Q: What does PET-OMat-S+D3(BJ) (machine-learned potential) give for MoSeTe [R3m] (-1.2% biaxial strain in the (0001) plane)?
A: The V/N is 21.3 Å³/atom.

Task: estimate the DFT-PBEsol result for MoW3O12 [P4/mmm] (+1.2% biaxial strain in the (110) plane).
Answer: V/N 14.0 Å³/atom

Task: estimate the WC result for MoWO6 [P21].
Answer: V/N 13.4 Å³/atom

Task: estimate the DFT-PBEsol result for Zr3Ge3N8 [R3] (+1% biaxial strain in the (0001) plane).
Answer: V/N 12.7 Å³/atom

Task: estimate the PET-MAD-S 1.6 (machine-learned potential) result for InSc6N7 [R-3m] (+1.5% biaxial strain in the (0001) plane).
Answer: V/N 11.7 Å³/atom

Task: estimate the DFT-PBEsol result for AlAg2Li [Fm-3m].
Answer: V/N 15.3 Å³/atom
Measurements on it find a volume of 15.74 Å³/atom (diffraction).

Task: estimate the PET-OMAD-S (machine-learned potential) result for Nb4HfN5 [I4/m].
Answer: V/N 10.8 Å³/atom

Task: estimate the GFN1-xTB (tight binding) result for Ir11Ni [P-6m2] (-1.2% uniaxial strain along [1-100]).
Answer: V/N 15.1 Å³/atom

Q: What does DFT-PBE give for TiZrSr2O6 [P4/mmm]?
A: The V/N is 13.5 Å³/atom.

Task: estimate the PET-OMat-S (machine-learned potential) result for In4SbP3 [P-43m] (+1.6% biaxial strain in the (001) plane).
Answer: V/N 29.3 Å³/atom

Q: What does DFT-PBE give for In10CuMn3 [P63/mmc]?
A: The V/N is 21.7 Å³/atom.

Q: What does vdW-DF-C09 give for PdCs2I6 [I4/mmm]?
A: The V/N is 38.0 Å³/atom.

Q: What does DFT-PBEsol give for Ta2WTi [C2/m] (C2/m order with 44% unlike pairs)?
A: The V/N is 16.7 Å³/atom.

Task: estimate the DFT-r2SCAN result for Mo5W2 [C2/m].
Answer: V/N 15.8 Å³/atom

Task: estimate the MACE-MPA-0 (machine-learned potential) result for NbNaN2 [R-3m] (+2% uniaxial strain along [1-100]).
Answer: V/N 12.5 Å³/atom

Task: estimate the DFT-PBEsol result for Cu8O2SeS [F-43m] (-1% biaxial strain in the (001) plane).
Answer: V/N 16.3 Å³/atom